[r2SCAN+rVV10] Cu3RbI4 (space group P2, monoclinic): cell volume per atom = 32.9 Å³ per atom
[r2SCAN meta-GGA] VF3 (space group Fd-3m, cubic): net magnetization = 0.50 μB/atom
[r2SCAN meta-GGA] Sr2AlNbN4 (space group P4mm): cell volume per atom = 14.7 Å³ per atom
[GGA-PBE] Mg2BaSi2 (space group I4/mmm, tetragonal): cell volume per atom = 24.0 Å³ per atom; vs experiment: volume 23.98 Å³/atom (diffraction)
[r2SCAN meta-GGA] In4Li5K3 (space group I222, orthorhombic): cell volume per atom = 28.8 Å³ per atom
[HSE06+D3] VPS3 (space group C2/m, monoclinic): ΔE_f = -0.89 eV per atom
[r2SCAN meta-GGA] AlPtCe (space group Pnma, orthorhombic): max. atomic moment = 0.93 Bohr magnetons, μ_0M_s = 0.21 T, Fermi-level spin polarization magnitude = 64 %, FM stabilisation energy against the most favourable competing order = 4 meV per magnetic atom
[GGA-PBE] PaScSr2O6 (space group P2_1/c, monoclinic): net magnetization = 0.00 μB/atom
[r2SCAN meta-GGA] GaMnY (space group Amm2, orthorhombic): cell volume per atom = 20.6 Å³ per atom
[GGA-PBE] LiRbSe (space group P4/nmm, tetragonal): bulk modulus = 21 GPa
[GGA-PBE] Ca2BN5 (space group R-3m, rhombohedral): ρ = 2.12 g cm⁻³, energy above the convex hull of competing phases = 21 meV per atom, cohesive energy (E_coh) = 5.29 eV per atom
[vdW-DF3-opt2] CdCl2-type CdBr2: ΔE_f = -0.86 eV per atom; vs experiment: formation enthalpy -316 kJ/mol (298 K)
[r2SCAN+U+rVV10] CoTiO3 (space group R-3): ΔE_f = -2.50 eV per atom; vs experiment: formation enthalpy -291.5 kcal/mol (298 K)
[r2SCAN meta-GGA] Lu4O5S (space group P-3m1, trigonal): net magnetization = 0.00 μB/atom
[r2SCAN+rVV10] GaPd2Ba (space group Pmmn, orthorhombic): cell volume per atom = 23.2 Å³ per atom
[GGA-PBE] W2MoSi6 (space group C2/m): calculated electronic band gap = 0.00 eV